PET-OMat-S (machine-learned potential) run on InAlPAs (Pmm2), -1.5% uniaxial strain along [001] finished: volume = 24.7 Å³/atom
PET-MAD-S 1.6 (machine-learned potential) run on BaPtSi (P213, No. 198) finished: volume = 24.9 Å³/atom
HSE12s run on Nb4Ru2NiAl9 (P4mm, No. 99) finished: volume = 15.0 Å³/atom
GFN1-xTB (tight binding) run on Al4NP2As (P3m1, No. 156) finished: volume = 19.3 Å³/atom
LDA run on MnNiSi (P63/mmc, No. 194), at p = 6 GPa finished: volume = 10.4 Å³/atom
PBEsol run on CuNbO3 (P21/c), +2% biaxial strain in the (001) plane finished: volume = 11.1 Å³/atom; vs lab value: unstrained CuNbO3 (C2/m): volume = 13.54 Å³/atom (diffraction)
revTPSS run on ordered Mg0.8Hg0.2Te (R-3m, No. 166) finished: volume = 26.7 Å³/atom
PET-OMat-S (machine-learned potential) run on Zn2Cd2S2SeTe (Amm2, No. 38) finished: volume = 26.2 Å³/atom
PBEsol run on Sc6Bi2SbTe3 (C2/m, No. 12), -4.5% biaxial strain parallel to (001) finished: volume = 24.1 Å³/atom
HSE06 run on CoNi (Pnma, No. 62) (remark: doubtful: the cell isn't fully relaxed) finished: volume = 11.8 Å³/atom
MACE-MPA-0+D3(BJ) (machine-learned potential) run on krypton (R-3m, No. 166) finished: volume = 50.0 Å³/atom
HSE06+D3(BJ) run on C18H10F3NO6S4 (P-1, No. 2), at p = 2 GPa (remark: doubtful: the cell isn't fully relaxed) finished: volume = 10.4 Å³/atom; vs lab value: C18H10F3NO6S4 (P-1) at ambient pressure: volume = 11.74 Å³/atom (300 K, diffraction)
r2SCAN run on BaYGe2 (Cmcm, No. 63) finished: volume = 27.9 Å³/atom
PET-OMat-S (machine-learned potential) run on Ga6AsP5 (C222, No. 21), uniaxial [010] strain of +0.8% finished: volume = 21.4 Å³/atom
HSE06 run on WAs (Cmcm, No. 63) finished: volume = 15.6 Å³/atom
PBEsol run on Rb2SiSb2 (Ibam, No. 72), +0.5% biaxial strain parallel to (010) finished: volume = 38.4 Å³/atom
r2SCAN run on Hf2TaGe2 (P4/mbm) finished: volume = 17.9 Å³/atom
MACE-MPA-0 (machine-learned potential) run on SrYMg4Ir2 (Amm2, No. 38) finished: volume = 22.9 Å³/atom
r2SCAN run on nickel(II) tungstate (P2/c, No. 13) (remark: not the ground state) finished: volume = 10.6 Å³/atom; vs lab value: volume = 10.65 Å³/atom (diffraction)
r2SCAN run on Rh3Zn2Sb (P-3m1, No. 164), uniaxial [11-20] strain of -1.6% finished: volume = 14.5 Å³/atom
PBEsol run on Ag2B (Immm, No. 71), at p = 4 GPa finished: volume = 13.8 Å³/atom
SevenNet-l3i5 (machine-learned potential) run on Ba2IrAu (R3m, No. 160) finished: volume = 38.3 Å³/atom
PBEsol run on Y4HfTi3O14 (R-3m) finished: volume = 11.8 Å³/atom
rVV10 run on C12H12N2Te2 (P-1, No. 2), at p = 1 GPa finished: volume = 10.6 Å³/atom; vs lab value: C12H12N2Te2 (P-1) at ambient pressure: volume = 11.63 Å³/atom (93 K, diffraction)
PBEsol run on SnPTe3 (P21/m) finished: volume = 29.1 Å³/atom
PET-OMAD-S (machine-learned potential) run on SnC9Si2 (P-4m2, No. 115) finished: volume = 8.6 Å³/atom
PET-OMAD-S+D3(BJ) (machine-learned potential) run on C4H6Se2 (Fdd2) finished: volume = 12.1 Å³/atom
PBEsol run on AlRh (C2/m, No. 12) finished: volume = 14.7 Å³/atom
MACE-MPA-0 (machine-learned potential) run on Ca5Au2 (C2/c) finished: volume = 31.9 Å³/atom; vs lab value: volume = 31.50 Å³/atom (diffraction)
LDA run on Cs2TlCl5 (I4mm, No. 107), uniaxial [110] strain of +0.75% finished: volume = 32.1 Å³/atom; vs lab value: unstrained Cs2TlCl5 (Pnma): volume = 32.49 Å³/atom (diffraction)
SevenNet-0 (machine-learned potential) run on InAuSb (F-43m, No. 216) finished: volume = 26.0 Å³/atom
SOGGA run on Ti2CdBr4 (C2/m) finished: volume = 26.8 Å³/atom